1. Ni3Co3WTa [Amm2]: rMS-RPBEl density of states within about 0.2 eV of the Fermi energy 0.532 states/eV per atom
2. NiPtAg12 [P-1]: r²SCAN theoretical density 11.07 g/cc, average nearest-neighbour interatomic distance 2.796 Å, a-axis length 4.963 Å, lattice constant b 5.731 Å, c-axis lattice parameter 9.019 Å, avg. NN distance at the Ag site (12 neighbors) 2.870 Å
3. CsRb3Gd4O8 [R-3m]: HSE06 computed energy band gap 4.25 eV
4. Zn3SeTe2 [I-4m2]: LDA volume 25.1 Å3/atom
5. LuYGe2O7 [C2]: r²SCAN a-axis length 6.948 Å, lattice constant b 9.071 Å, c-axis lattice parameter 4.948 Å, theoretical density 5.676 g/cc, average nearest-neighbour interatomic distance 1.837 Å, angle between the a and c axes of the conventional cell 102.1 °
6. BeCd3Se4 [R3m]: r²SCAN elastic stiffness constant C13 40.20 GPa, elastic stiffness constant C33 109.1 GPa, elastic stiffness constant C44 14.73 GPa, isotropic Poisson ratio (VRH) 0.367, polycrystalline longitudinal sound velocity 3.771 km/s, transverse sound velocity v_t of the polycrystalline aggregate 1.728 km/s
7. C6H6INO [P2_1]: GAM computed energy band gap 3.25 eV
8. L12 Ir3Ti [Pm-3m]: PET-OMat-S (machine-learned potential) volume 14.5 Å3/atom [measured: volume = 14.36 Å³/atom (diffraction)]
9. Mn2GeCl6 [C2/m]: PBEsol+SOC total magnetic moment per atom 1.11 Bohr magnetons per atom
10. InN [P4_2/mnm], (001) biaxial strain, ε = -0.5%: r²SCAN strain energy E_s 0.533 meV/atom, average in-plane normal stress (+ tensile, − compressive) -0.860 GPa
11. Hg3TeSe2 [Cmc2_1], uniaxial [001] strain of -2%: PET-OMat-S (machine-learned potential) volume 32.5 Å3/atom
12. Mo2As2P [Imm2], Imm2 site ordering, fraction of unlike pairs = 10%: PBEsol density of states within about 0.4 eV of the Fermi energy 0.283 states/eV per atom, E − E(Imm2 order, 30% unlike pairs) 10.23 meV/atom
13. Co2MnAl4 [I4mm]: HSE03 (remark: not the ground state; doubtful) density of states within about 0.2 eV of the Fermi energy 0.489 states/eV per atom
14. Zn2LaAuTe4 [P2/m], at 3 GPa: PBEsol (remark: doubtful: the cell's symmetry or starting geometry may have kept it from a lower structure) volume 24.8 Å3/atom
15. anatase TiO2 [I4_1/amd]: HSE06 electron effective mass m* 0.61 m₀ [measured: electron mass = 1 m_e (anatase, single crystal)]
16. Cs3SbO4 [Imm2], at the lattice parameters of Cs3BiO4: HSE06 computed energy band gap 4.26 eV
17. PbFe5 [Cmmm]: LDA density of states within about 0.2 eV of the Fermi energy 0.919 states/eV per atom, DOS spin polarization near E_F -48.89 %, maximum site-projected spin moment 2.601 μB
18. OsCrNb4B4 [P4/m]: PBEsol density of states within about 0.2 eV of the Fermi energy 0.491 states/eV per atom
19. Cu6PtNb2Ti [P4mm]: LDA volume 13.1 Å3/atom
20. CoTeBr [P3m1]: rev-vdW-DF2 volume 23.1 Å3/atom
21. V2Zr3Se10 [C2/m]: r²SCAN+D3(BJ) formation energy -1.24 eV per atom
22. HfLi2F6 [P-31m]: evGW0@r²SCAN computed energy band gap 12.67 eV
23. Bi2SnHg [Pmmn]: MACE-MPA-0 (machine-learned potential) (remark: without LO-TO splitting) highest phonon wavenumber at q = 0 (without LO–TO splitting) 101 1/cm
24. HfSnPtS6 [P3m1]: HSE06+D3(BJ) computed energy band gap 1.51 eV